With r²SCAN, we obtain for CuGa4MnSe8 (R3m) (on the lattice of CuIn4MnSe8) a density of states within about 0.4 eV of the Fermi level of 0.203 states/eV per atom, a spin polarisation near the Fermi level of 71.55 % and a largest spin moment on one atom of 4.262 μB.
With r²SCAN, we obtain for Ga4BPAs4 (Imm2) (-1% biaxial strain in the (100) plane) a calculated smallest direct gap of 0.476 eV.
With r²SCAN, we obtain for Sc2GeO4 (R-3m) (at 6 GPa) an electron effective mass of 0.62 m_e.
With r2SCAN+SOC, we obtain for RbUO3Cl (P21/m) (+3% uniaxial strain along [100]) a calculated band gap of 1.7 eV.
Calculations on Hf2ReS3Se3 (Cm) (+1% biaxial strain in the (001) plane) with HSE06+D3(BJ) yield a calculated band gap of 0.0 eV.
With SCAN, we obtain for Pb3HgS4 (P1) (remark: doubtful: it includes the strain energy of another functional's geometry) a formation energy of -0.5 eV/atom.
With r²SCAN, we obtain for Rb4AgH5 (R-3m) a hole mass (harmonic mean over directions) of 1.194 m_e.
With OFR2, we obtain for AgCo3Pd2Sb6 (R-3) a density of states within about 0.4 eV of the Fermi level of 0.632 states/eV per atom.
With PBEsol, we obtain for AgCr4Te8Zn (F-43m) an elastic constant C44 of 18.63 GPa, a largest spin moment on one atom of 2.987 μB, a Poisson's ratio (Hill average) of 0.365, a longitudinal speed of sound in a polycrystal of 3.621 km/s, a transverse speed of sound in a polycrystal of 1.669 km/s and an elastic Debye temperature of 190.2 K.
Calculations on Pb5SO8 (P21/c) (-2% biaxial strain in the (001) plane) with r²SCAN yield a volume of 18 Å³/atom. Experiment gives unstrained Pb5SO8 (P21/c) a volume of 17.52 Å³/atom (diffraction).
With rVV10, we obtain for BaSbS2F (P21/c) (remark: doubtful) an electron effective mass of 0.51 m_e.
Calculations on CMn2Si2Y2 (C2/m) (no spin) with r²SCAN (remark: doubtful: it includes the strain energy of another functional's geometry) yield an energy relative to the ferromagnetic start of 133.3 meV per Mn atom.
With PBEsol, we obtain for isoferroplatinum (FePt3) (+0.8% uniaxial strain along [111]) (remark: not the ground state) a density of states within about 0.2 eV of the Fermi level of 1.196 states/eV per atom, a mean Fermi velocity of 3.040 10⁵ m/s, a spin polarisation near the Fermi level of -42.88 %, a largest spin moment on one atom of 3.202 μB, an energy relative to the unstrained cell of 0.863 meV/atom and a uniaxial stress, positive in tension of 2.484 GPa. When unstrained FePt3 (Cu3Au type, Pm-3m) is measured, the ordered moment is 3.3 μB (for Fe, 0 K, saturation moment).
Calculations on Ni2Ru3 (R-3m) with SCAN+rVV10 yield a magnetic moment of 0.3 μB/atom.
Calculations on Ca3MgO12 (C2) with optB88-vdW yield a hole mass (harmonic mean over directions) of 2.333 m_e.
Calculations on Co6MgTa (P4/mmm) with PBEsol yield a volume of 12 Å³/atom.
With r²SCAN, we obtain for In4NAs2Sb (R3m) (-2% uniaxial strain along [0001]) a density of states within about 0.2 eV of the Fermi level of 0.110 states/eV per atom, an energy relative to the unstrained cell of 3.391 meV/atom and a uniaxial stress, positive in tension of -1.916 GPa.
Calculations on gallium monoarsenide (P63/mmc) with HSE06 yield a calculated band gap of 0.0 eV. As measured, GaAs (cubic, F-43m) has a band gap of 1.4 eV (298 K).
With r²SCAN, we obtain for cadmium metaniobate (C2/m) an onset of strong absorption (10 per μm) of 4.526 eV, a reflectance at 589 nm of 14.71 %, a refractive index at 589 nm of 2.244, an extinction coefficient at 589 nm of 0.000, a refractive index at 193 nm of 2.018 and an extinction coefficient at 193 nm of 1.486.
With r2SCAN+D3(BJ), we obtain for lutetium triiodide (P63/m) a calculated smallest direct gap of 2.729 eV. In the lab, LuI3 (R-3) shows a band gap of 4.2 eV.
With r2SCAN+rVV10, we obtain for Co2SSe (P-3m1) a formation energy of -0.2 eV/atom.
With PBEsol, we obtain for GaGd4Hg2Pt (Pmmm) (-0.75% uniaxial strain along [010]) a magnetic moment of 3.6 μB/atom.
With TASK, we obtain for Cd2GeP3SbSi (P1) an electron effective mass of 0.24 m_e.
With LDA+U, we obtain for CuF6La (R-3m) (remark: doubtful) an electron effective mass of 1.08 m_e.
Calculations on Hf2PtSe6 (R-3) with PBEsol0 yield a calculated smallest direct gap of 2.335 eV.
Calculations on AsPb2Sb3Sn2 (C2/m) with PET-OMAD-S (machine-learned potential) yield a lowest optical phonon at the zone centre (negative if imaginary) of 50.41 cm⁻¹.
With PBEsol, we obtain for V8Ir (I4/mmm) a volume of 13 Å³/atom.
With r²SCAN, we obtain for AgCu3Mo2Nb2 (P4mm) (-0.8% biaxial strain in the (001) plane) a lattice constant a of 3.244 Å, a lattice constant c of 11.48 Å, a density of 9.292 g/cm³, a mean distance to the nearest neighbour of 2.639 Å, a shortest distance from Mo to its first shell of neighbours of 2.633 Å and a longest distance from Mo to its first shell of neighbours of 3.244 Å.
With PET-OMat-S (machine-learned potential), we obtain for AlHf3P (Cmcm) a formation energy of -0.6 eV/atom.
Calculations on CoNi5PdPt (P4/mmm) with PBEsol+SOC yield a density of states within about 0.2 eV of the Fermi level of 1.425 states/eV per atom, a largest spin moment on one atom of 1.856 μB and a largest orbital moment on one atom, in size of 0.088 μB.
With PBEsol, we obtain for SrLi2S2 (I41/amd) a calculated smallest direct gap of 2.893 eV.
With PBEsol, we obtain for NiPt2 (C2/m) a volume of 14 Å³/atom.